CuO (copper oxide) [P4$_{2}$/m] by hybrid DFT (HSE06) → magnetic moment per atom 0.00 Bohr magnetons per atom
Bi$_{2}$NiHfO$_{6}$ (bismuth nickel hafnium oxide) [R3] by r²SCAN+U+rVV10 → formation enthalpy -2.00 eV per atom
ZrSiO4 [I41/amd] by DFT (r2SCAN) → G 106 GPa, elastic modulus 276 GPa [expt.: shear modulus 109.3 GPa (single crystal, 295 K, Voigt-Reuss-Hill average of measured adiabatic elastic constants), Young's modulus 165 GPa (zircon, ceramic, 298 K)]
Be$_{6}$SiP$_{2}$S [P$\bar{4}$m2] by r²SCAN+rVV10 → formation enthalpy -0.31 eV per atom
MoO$_{3}$ (molybdenum oxide) [I23] by r²SCAN+U → bulk modulus 43 GPa
MnGaAs$_{2}$O$_{8}$ [C2/c] by hybrid DFT (HSE06) → magnetic moment per atom 0.33 Bohr magnetons per atom
ZnBaSb$_{2}$O$_{5}$ [P2$_{1}$/c] by DFT (r2SCAN) → volume 20.4 Å^3/atom
ThTcSi (thorium technetium silicide) [P4/nmm] by DFT (r2SCAN) → formation enthalpy -0.66 eV per atom
Mn4GeSe2 [I4/mmm] by r²SCANh → formation enthalpy -0.66 eV per atom
FeHfNS2 [I4/mmm] by r²SCAN+rVV10 → formation enthalpy -0.92 eV per atom
Mn$_{4}$Fe$_{3}$Sb$_{3}$ (manganese iron antimonide) [P$\bar{3}$m1] by r²SCAN+rVV10 → volume 17.6 Å^3/atom
V$_{4}$O$_{10}$H [Aem2] by r²SCAN+U → volume 11.9 Å^3/atom
AgH2F3 [C2/c], (001) surface by DFT (r2SCAN) → ionization potential 6.91 eV
Na$_{7}$TaO$_{6}$ (sodium tantalum oxide) [R3] by DFT (r2SCAN) → G 15 GPa, elastic modulus 41 GPa
GdCuO$_{3}$ (gadolinium copper oxide) [R$\bar{3}$c] by r²SCAN+U → magnetic moment per atom 0.00 Bohr magnetons per atom
CeVO$_{4}$ (cerium vanadium oxide) [P2$_{1}$/m] by DFT (r2SCAN) → G 33 GPa, elastic modulus 84 GPa
SnSr$_{3}$OS$_{4}$ [Cmc2$_{1}$] by DFT (r2SCAN) → calculated band gap 2.71 eV
MgV$_{2}$Se$_{4}$ (magnesium vanadium selenide) [P$\bar{3}$m1] by r²SCAN+rVV10 → mass per unit volume 5.06 g cm⁻³, energy above the lowest-energy combination of other phases 114 meV per atom, atomization energy per atom 4.24 eV per atom
B$_{4}$C [Cc] by DFT (r2SCAN) → mass per unit volume 2.54 g cm⁻³, energy above the lowest-energy combination of other phases -39 meV per atom, atomization energy per atom 6.60 eV per atom [expt.: B4C (R-3m): density 2.52 g/cm³ (rhombohedral); B4C (rhombohedral, R-3m): cohesive energy 6.36 eV per atom (atomization energy from thermochemical data at 298 K)]
LaCr$_{3}$As$_{3}$ (lanthanum chromium arsenide) [P2$_{1}$/m] by r²SCAN+rVV10 → mass per unit volume 6.38 g cm⁻³, energy above the lowest-energy combination of other phases 75 meV per atom, atomization energy per atom 4.21 eV per atom, D(E$_{F}$) 0.31 per eV per atom
NbGe$_{3}$ (niobium germanide) [P222$_{1}$] by DFT (r2SCAN) → magnetic moment per atom 0.00 Bohr magnetons per atom
Ti$_{2}$Mo$_{3}$Mn$_{6}$In intermetallic [Immm] by DFT (r2SCAN) → maximum local magnetic moment 3.15 μ_B, magnetization 0.74 T, modulus of the electron spin polarization P(E$_{F}$) 13 %
YAl$_{3}$Se$_{6}$ (yttrium aluminum selenide) [P2$_{1}$/c] by r²SCAN+rVV10 → calculated direct band gap 2.66 eV
Mg$_{2}$Sc$_{2}$O$_{5}$ (magnesium scandium oxide) [Cm] by DFT (r2SCAN) → volume 11.3 Å^3/atom